compound; symmetry; system; method; remark; highest-frequency Γ mode without LO–TO splitting [1/cm]; expt.
Sc3AlN4; C2/m, No. 12; (001) biaxial strain, ε = -2.4%; PET-OMat-S (machine-learned potential); without LO-TO splitting; 687; -
BaFe2HfO6; R3; -; MACE-MPA-0 (machine-learned potential); without LO-TO splitting; 632; -
GaAlP2; P-4m2; +0.5% biaxial strain in the (001) plane; PBE; without LO-TO splitting; 421; -
InGaSSe; Cm, No. 8; -; PBE+D3(BJ); without LO-TO splitting; 300; -
TaRhCo2; P4/mmm, No. 123; (100) biaxial strain, ε = -0.75%; PBE; without LO-TO splitting; 253; -
ZrTiO4; I-4m2, No. 119; +2% (001) biaxial strain, out-of-plane dimension fixed; LDA; without LO-TO splitting; 622; unstrained ZrTiO4 (alloy, Pbcn): highest zone-centre phonon 799 cm⁻¹ (Raman spectroscopy)
CdZnSe2; R3m, No. 160; +4.5% (0001) biaxial strain, out-of-plane dimension fixed; Stillinger-Weber (force field); without LO-TO splitting; 289; -
SnMoS4; P-6m2; +0.75% biaxial strain in the (0001) plane; PBE+D3(BJ); without LO-TO splitting; 418; -